DFT (r2SCAN) gives arsenic (As) (space group R-3m) a net magnetic moment μ of 0.0 μB/atom.
HSEsol predicts that ZnPtS2 (space group P42/mmc) has a theoretical band-gap energy of 1.7 eV.
DFT-PBE predicts that LiTl2TaS4 (space group Ama2) has a net magnetic moment μ of 0.0 μB/atom.
Experiment gives NiPdF6 (R-3) a saturation moment per atom of 0.177 μB (LiSbF6 type, 4.2 K, magnetization vs 1/H). DFT-PBE gives NiPdF6 (space group R-3) a maximum magnetic moment on an individual atom of 1.55 μ_B, a Js of 0.23 T and a min(E_non-FM) − EFM of 4 meV per magnetic atom.
r2SCAN+rVV10 gives Cr4As2O9 (space group P321) a volume per atom of 12 Å³ per atom.
r2SCAN+rVV10 gives K3AgCu2O6 (space group P-1) a volume per atom of 14 Å³ per atom.
r2SCAN+rVV10 predicts that RbLi3Br4 (space group Cmc21) has a theoretical density of 3.10 g/cm³, a signed distance to the hull of all other phases (positive above) of 57 meV per atom and an E_coh of 3.20 eV per atom.
DFT (r2SCAN) gives BaMn2Si2 (space group I4/mmm) a net magnetic moment μ of 0.0 μB/atom.
DFT (r2SCAN) predicts that Ba4Pa2O9 (space group C2) (ISPIN = 1) has a theoretical density of 7.01 g/cm³ and an E_coh of 6.57 eV per atom.
In experiments on NaAlH4 (I41/a), the volume is 11.92 Å³/atom (diffraction). DFT (r2SCAN) gives NaAlH4 (space group I41/amd) a volume per atom of 13 Å³ per atom.
DFT (r2SCAN) predicts that CuAuTe2 (space group Pmm2) has a net magnetic moment μ of 0.0 μB/atom.
hybrid DFT (HSE06) gives cadmium metagermanate ilmenite (space group R-3) a theoretical band-gap energy of 3.4 eV.
r2SCAN+U gives NiFeOF3 (space group P-421m) a net magnetic moment μ of 0.0 μB/atom.
DFT (r2SCAN) predicts that Gd2Th5O13 (space group P1) has a maximum magnetic moment on an individual atom of 6.88 μ_B.
DFT (r2SCAN) predicts that ErS2 (space group I4/mcm) (remark: 4f moments left out; the magnetic order is undecided) has a maximum magnetic moment on an individual atom of 0.09 μ_B, a Js of 0.05 T, a magnitude of the spin polarisation P at the Fermi energy of 17 % and a min(E_non-FM) − EFM of 1 meV per magnetic atom.
DFT (r2SCAN) gives BaPrNi2O6 (space group R-3) a theoretical density of 6.81 g/cm³ and a signed distance to the hull of all other phases (positive above) of 39 meV per atom.